Simulation summary

[G0W0 with spin-orbit coupling] rhombohedral InGaS₃ in #160: theoretical band-gap energy = 2.61 eV [measured: InGaS3 (P61): band gap 2.73 eV (imaging spectroscopic ellipsometry)]
[HSE] K3PdAs in Cmcm: theoretical band-gap energy = 0.00 eV
[DD-RSH-CAM] orthorhombic NaBeBN₂ in #46: theoretical band-gap energy = 5.22 eV
[HSE] ThNCl in P4/nmm: theoretical band-gap energy = 3.58 eV [measured: band gap 3.79 eV (UV-vis diffuse reflectance)]
[HSE] monoclinic Ba(N₃)₂ in #11: theoretical band-gap energy = 5.09 eV
[DD-r²SCANH with spin-orbit coupling] triclinic Rb₂NbO₃(OH) in #1: theoretical band-gap energy = 6.82 eV
[r²SCAN+rVV10] Zn2AlSbTe2 in Imm2: theoretical band-gap energy = 1.86 eV
[HSE] trigonal LuCuCd₂Se₄ in #156: theoretical band-gap energy = 1.64 eV
[HSE] trigonal MgGe₂As₂S₂ in #164: theoretical band-gap energy = 1.69 eV
[r²SCAN+rVV10] monoclinic TeBr₂Cl₂ in #15: theoretical band-gap energy = 2.84 eV
[r²SCAN] trigonal Na₈Sb₂S₉ in #164: theoretical band-gap energy = 1.76 eV
[HSE] monoclinic Cs₃H(SH)₂ in #5: theoretical band-gap energy = 3.92 eV
[r²SCAN] tetragonal Sr₂Mn₂OSe₂F₂ in #139: theoretical band-gap energy = 1.45 eV
[HSE] orthorhombic InSeCl in #59: theoretical band-gap energy = 1.63 eV
[r²SCAN+D4] CuHgSCl in Pmma: theoretical band-gap energy = 1.01 eV [measured: CuHgSCl (orthorhombic): band gap 1.52 eV (298 K)]
[HSE] hexagonal LiZnN in #186: theoretical band-gap energy = 1.34 eV [measured: LiZnN (F-43m): band gap 1.98 eV (photoacoustic spectroscopy)]
[r²SCAN+rVV10] rhombohedral CoSc(BO₃)₂ in #155: theoretical band-gap energy = 1.79 eV
[DD-r²SCANH with spin-orbit coupling] Mg2ZnTeO6 in P-1: theoretical band-gap energy = 5.88 eV
[r²SCAN] rhombohedral Cs₂Cd(SeO₃)₂ in #166: theoretical band-gap energy = 4.36 eV
[HSE] rhombohedral Ba(IO₃)₂ in #146: theoretical band-gap energy = 3.74 eV
[r²SCAN+rVV10] cubic Cs₂TlBiBr₆ in #225: theoretical band-gap energy = 1.68 eV
[r²SCAN+rVV10] monoclinic IrBrCl₂ in #12: theoretical band-gap energy = 1.88 eV
[HSE] Ho4O5Cl2 in R-3m (remark: 4f levels left out): theoretical band-gap energy = 5.81 eV
[HSE] cubic Na₂PtH₆ in #225: theoretical band-gap energy = 4.61 eV
[HSE] rhombohedral BiGaO₃ in #161: theoretical band-gap energy = 4.44 eV
[HSE] chalcopyrite-type AgFeS₂: theoretical band-gap energy = 1.88 eV [measured: AgFeS2 (I-42d): band gap 0.88 eV (nanostructure, optical measurements on nanowire ensembles)]
[HSE] Pb(OH)Cl in C2/m: theoretical band-gap energy = 3.82 eV
[r²SCAN+rVV10] Na2HgO2 in I4/mmm: theoretical band-gap energy = 2.00 eV
[r²SCAN+rVV10] rhombohedral PtIn₂I₆ in #148: theoretical band-gap energy = 0.36 eV
[r²SCAN+rVV10] orthorhombic CsAgZnTe₂ in #67: theoretical band-gap energy = 1.95 eV
[HSE] monoclinic AsOBr in #4: theoretical band-gap energy = 3.96 eV
[HSE] orthorhombic Cs₂BaO₂ in #60: theoretical band-gap energy = 2.83 eV